hexagonal Zr12Al5TlN6 (space group P-62m) was studied in DFT-PBEsol, where its average volume per atom equals 16.3 A^3/atom.
Within PET-OMat-S (machine-learned potential), hexagonal Mg6MnAs2 (space group P-62m) is found to have an average volume per atom of 19.7 A^3/atom.
Within HSE06+D3(BJ), rhombohedral rhenium hexafluoride (ReF6) (space group R-3) (at 1 GPa) is found to have an average volume per atom of 13.9 A^3/atom.
Within DFT-PBEsol, triclinic Co9AgCu2 (space group P-1) (P-1 order with 50% unlike pairs) is found to have an average volume per atom of 11.1 A^3/atom.
orthorhombic HfIrAu (space group Cmcm) was studied in OFR2, where its average volume per atom equals 17.3 A^3/atom.
tetragonal Fr2PdF5 (space group P4/mmm) (+0.5% biaxial strain in the (001) plane) was studied in DFT-r2SCAN, where its average volume per atom equals 23.4 A^3/atom.
Within r²SCAN+rVV10, trigonal Hf2VSe3Te3 (space group P3m1) is found to have an average volume per atom of 26.5 A^3/atom.
Within MACE-MPA-0 (machine-learned potential), In4S2SeTe3 (space group Imm2) is found to have an average volume per atom of 27.5 A^3/atom.
tetragonal Mg5S4Te (space group I-4) was studied in MACE-MPA-0 (machine-learned potential), where its average volume per atom equals 25.2 A^3/atom.
rhombohedral Hf2NbMo3 (space group R-3m) was studied in mBEEF, where its average volume per atom equals 17.9 A^3/atom.
tetragonal Tl2NbBr2I4 (space group I4/mmm) was studied in DFT-PBEsol, where its average volume per atom equals 33.8 A^3/atom.
Within DFT-r2SCAN, rhombohedral WZnO2 (space group R-3m) is found to have an average volume per atom of 12.0 A^3/atom.
hexagonal Hf4N2AsS (space group P-6m2) was studied in DFT (LDA), where its average volume per atom equals 14.1 A^3/atom.
Ca5Bi2O2 (space group P4/mmm) was studied in BLYP, where its average volume per atom equals 25.3 A^3/atom.
tetragonal Ca2FeNi3P4 (space group P-4m2) was studied in DFT-HSE06 (remark: not the ground state; doubtful: the cell isn't fully relaxed), where its average volume per atom equals 14.9 A^3/atom.
triclinic C16H4F10N4 (space group P-1) (at 4 GPa) was studied in r²SCAN+D3(BJ), where its average volume per atom equals 9.1 A^3/atom. Experiment gives C16H4F10N4 (P-1) at ambient pressure a volume of 10.82 Å³/atom (100 K, diffraction).